Simulation summary

Within PET-MAD-S 1.6+D3(BJ) (machine-learned potential), In8Te2Se3S3 in P3m1 (uniaxially strained by +1.6% along [1-100]) is found to have a volume per atom of 29.9 A^3/atom.
Within SevenNet-l3i5 (machine-learned potential), Hf2W2AlC3 in P-3m1 is found to have a volume per atom of 13.5 A^3/atom.
Within LDA, ordered Ba0.75Sr0.25Te in Pm-3m is found to have a volume per atom of 39.3 A^3/atom.
Experiment gives PdSi (Pnma) at ambient pressure a volume of 14.51 Å³/atom (diffraction). PdSi (palladium monosilicide) in Pmmn (under an applied pressure of 1.5 GPa) was studied in PET-OMat-S (machine-learned potential), where its volume per atom equals 14.3 A^3/atom.
Within PET-OMAD-S (machine-learned potential), In3AlN4 in C2/m (+1% uniaxial strain along [001]) is found to have a volume per atom of 11.6 A^3/atom.
WAs2 (tungsten diarsenide) in C2/m was studied in PET-OMat-S (machine-learned potential), where its volume per atom equals 17.4 A^3/atom.
Within GFN1-xTB (tight binding), ordered InSb0.25P0.75 in P-43m (biaxial ε∥ = +3%, (001) plane) is found to have a volume per atom of 28.7 A^3/atom.
In experiments on unstrained GeHfO4 (I41/a), the volume is 10.34 Å³/atom (diffraction). GeHfO4 in P2_1/m (uniaxially strained by +3% along [100]) was studied in SevenNet-l3i5 (machine-learned potential), where its volume per atom equals 18.1 A^3/atom.
Bi3TiAl2O9 in P4/mmm was studied in PBEsol, where its volume per atom equals 11.2 A^3/atom.
Within PET-OMAD-S (machine-learned potential), LiPtO6Cl in P312 is found to have a volume per atom of 10.6 A^3/atom.
In the lab, SiBr4 (P21/c) at ambient pressure shows a volume of 33.91 Å³/atom (147 K, diffraction). beta-silicon(IV) bromide (under an applied pressure of 0.5 GPa) was studied in r2SCAN+D3(BJ), where its volume per atom equals 31.6 A^3/atom.
Within PBE+U, Ba3Co2Si4O14 in C2 is found to have a volume per atom of 13.8 A^3/atom.
ordered Ge0.4Si0.6 in Cm (biaxial ε∥ = -1%, (010) plane) was studied in GFN1-xTB (tight binding), where its volume per atom equals 22.6 A^3/atom.
Within PBEsol, ordered Hf0.75Ti0.25O2 in P2/m is found to have a volume per atom of 11.8 A^3/atom.
Experimentally, unstrained ScNi5 (P6/mmm) has a volume of 12.34 Å³/atom (diffraction). ScNi5 in P6/mmm (uniaxially strained by -0.8% along [0001]) was studied in PBE, where its volume per atom equals 12.8 A^3/atom.
Within PBE, Ba3TaTi2O9 in P4/mmm (uniaxially strained by +1% along [110]) is found to have a volume per atom of 13.6 A^3/atom.
Within WC, ordered InAs0.5P0.5 in P-4m2 is found to have a volume per atom of 27.3 A^3/atom.
Experimentally, CoSi2 (Fm-3m) has a volume of 12.87 Å³/atom (diffraction). Within LDA, CaF2-type cobalt disilicide is found to have a volume per atom of 12.3 A^3/atom.
KZnInH6 in P-6m2 was studied in r2SCAN, where its volume per atom equals 15.9 A^3/atom.
ordered PtGe0.25Si0.75 in Pm (biaxial ε∥ = -1.2%, (100) plane) was studied in PBEsol, where its volume per atom equals 15.1 A^3/atom.
PtNiGeSi in Pm (-1.2% biaxial strain in the (001) plane) was studied in PET-MAD-S 1.6 (machine-learned potential), where its volume per atom equals 14.1 A^3/atom.
ordered W0.5Mo0.5Al5 in P312 (uniaxially strained by +0.5% along [1-100]) was studied in PBE, where its volume per atom equals 15.5 A^3/atom.
In3GaSe3S in P3m1 (-2% biaxial strain in the (0001) plane) was studied in rVV10, where its volume per atom equals 27.9 A^3/atom.
Within r2SCAN, Li3Al2 in R-3m is found to have a volume per atom of 16.1 A^3/atom.